D019 Ir<sub>3</sub>W, Y substitutional on W (YW), 16.7% Y doping / mBEEF / density of states within about 0.4 eV of the Fermi energy: 0.458 states/eV per atom
orthorhombic NbVTaTiO<sub>8</sub> (Pmm2) / PBEsol / density of states within about 0.4 eV of the Fermi energy: 0.385 states/eV per atom / spin polarization ratio near the Fermi energy: 29.79 % / maximum site-projected spin moment: 1.636 μ_B
RuCo5Al6 (C2/m), Ir substituting for Co (site 1 of 3), 1 in 15 / HSE06 / density of states within about 0.4 eV of the Fermi energy: 0.133 states/eV per atom
Pd14AuBi (P4/mmm), neutral H interstitial, 32-atom cell / r2SCAN+SOC / density of states within about 0.4 eV of the Fermi energy: 1.217 states/eV per atom
Zr2S (P63/mmc), Hf substituting for Zr, 1 in 16 / PBEsol / density of states within about 0.4 eV of the Fermi energy: 0.591 states/eV per atom
AlFe<sub>2</sub>B<sub>2</sub> MAB phase / HSE06 / density of states within about 0.4 eV of the Fermi energy: 0.168 states/eV per atom / spin polarization ratio near the Fermi energy: -1.07 % / maximum site-projected spin moment: 1.743 μ_B; vs measured: ordered moment 1.4 μB (orthorhombic AlFe2B2 type, for Fe, neutron powder diffraction)
rhombohedral Al<sub>3</sub>CuNi (R3m) / r2SCAN+rVV10 / density of states within about 0.4 eV of the Fermi energy: 0.350 states/eV per atom
Ba3ScPb2O9 (P-3m1), Sb substituting for Pb, 1 in 4 / PBEsol / density of states within about 0.4 eV of the Fermi energy: 0.555 states/eV per atom
monoclinic AuSr<sub>6</sub>N (C2/m), S substitutional on N (SN), sublattice concentration 1/4 / HSE06 / density of states within about 0.4 eV of the Fermi energy: 0.641 states/eV per atom
tetragonal Ga<sub>2</sub>Cu<sub>2</sub>Y (I4/mmm), neutral Y vacancy (VY), supercell of 25 atoms / r2SCAN / density of states within about 0.4 eV of the Fermi energy: 0.459 states/eV per atom
tetragonal PbZr<sub>2</sub>O<sub>2</sub> (I4/mmm), neutral Zr-on-Pb antisite (ZrPb), supercell of 25 atoms / HSE06 (remark: doubtful: the average over energy may be far from the value at the Fermi level itself, and can even change the other way) / density of states within about 0.4 eV of the Fermi energy: 0.356 states/eV per atom
orthorhombic Fe<sub>2</sub>ScCP (Cmcm) / HISS / density of states within about 0.4 eV of the Fermi energy: 0.282 states/eV per atom
Cu3SbSe4 (I-42m), Si substituting for Cu (site 2 of 2), 1 in 24 / r2SCAN+D4+SOC / density of states within about 0.4 eV of the Fermi energy: 0.381 states/eV per atom
Pt2AgSe4 (I41/amd), N substituting for Se, 1 in 16 / PBEsol / density of states within about 0.4 eV of the Fermi energy: 0.397 states/eV per atom
hexagonal GaInSc<sub>4</sub>N<sub>2</sub> (P-6m2), Se substitutional on N (SeN), sublattice concentration 1/8 / r2SCAN+SOC / density of states within about 0.4 eV of the Fermi energy: 0.447 states/eV per atom
Y3Rh8Ga (Cm) / HSEsol / density of states within about 0.4 eV of the Fermi energy: 0.662 states/eV per atom
Ca4Cu (Pm-3m), Pd substituting for Cu, 1 in 8 / optB88-vdW / density of states within about 0.4 eV of the Fermi energy: 0.946 states/eV per atom
tetragonal Pd<sub>2</sub>Pt<sub>9</sub>Ti (P4/mmm), neutral Pd vacancy (VPd), supercell of 24 atoms / r2SCAN+SOC / density of states within about 0.4 eV of the Fermi energy: 0.976 states/eV per atom
RhP3 (Im-3) / TASK / density of states within about 0.4 eV of the Fermi energy: 0.109 states/eV per atom
trigonal Pt<sub>2</sub>SnSSe<sub>5</sub> (P3m1), P substitutional on S (PS), sublattice concentration 1/4 / rVV10 / density of states within about 0.4 eV of the Fermi energy: 0.243 states/eV per atom
YMn8Fe4 (I4/mmm), neutral Mn vacancy (10-fold site), 26-atom cell / PBEsol (remark: doubtful: it relaxed to a cell whose proportions differ from the given one's by over 8%) / density of states within about 0.4 eV of the Fermi energy: 1.220 states/eV per atom / spin polarization ratio near the Fermi energy: -2.65 % / total spin moment m<sub>s</sub> of the cell: 6.232 μ_B / maximum site-projected spin moment: 1.869 μ_B
orthorhombic Sn<sub>3</sub>Ge<sub>7</sub> (Imm2), neutral Sn vacancy (VSn) (site 3 of 3), supercell of 30 atoms / rev-vdW-DF2 / density of states within about 0.4 eV of the Fermi energy: 0.261 states/eV per atom
TiCr2 (Fd-3m), Ca substituting for Ti, 1 in 8 / HSE06 / density of states within about 0.4 eV of the Fermi energy: 0.612 states/eV per atom
tetragonal BiPdMg<sub>2</sub> (P4/mmm), Ag substitutional on Mg (AgMg), sublattice concentration 1/16 / vdW-DF-cx / density of states within about 0.4 eV of the Fermi energy: 0.339 states/eV per atom